FePt3O8 (space group #186) | r2SCAN | bulk modulus 126 GPa
Zr5SiBi3 (space group #193) | r2SCAN | bulk modulus 109 GPa
ScCu5Ga2 (space group #123) | r2SCAN | bulk modulus 126 GPa
Sm3Rh (space group #62) | r2SCAN | bulk modulus 50 GPa
Rh2PdIn4 (space group #139) | r2SCAN | bulk modulus 132 GPa
Ag2CdSiTe4 (space group #121) | r²SCAN+rVV10 | bulk modulus 48 GPa
fcc iridium | r2SCAN | bulk modulus 380 GPa; vs measured: bulk modulus 360 GPa (fcc, 300 K, synchrotron powder XRD in diamond-anvil cell)
ZrPdIn (space group P63/mmc) | r2SCAN | bulk modulus 126 GPa
Ba2PdSe (space group #63) | r²SCAN+rVV10 | bulk modulus 35 GPa
Ca2MgRh3 (space group #194) | r2SCAN | bulk modulus 98 GPa
VCr3Al2C2 (space group #156) | r2SCAN | bulk modulus 158 GPa
C4H12CuN10O2 (space group #14) | r²SCAN+rVV10 | bulk modulus 21 GPa
C7H17NaO10 (space group #4) | r²SCAN+rVV10 | bulk modulus 24 GPa
double perovskite Eu2HoTaO6 | r2SCAN | bulk modulus 156 GPa
C24H20Mn3N10O10 (space group #2) | r²SCAN+rVV10 | bulk modulus 20 GPa
Y2CS (space group #166) | r2SCAN | bulk modulus 110 GPa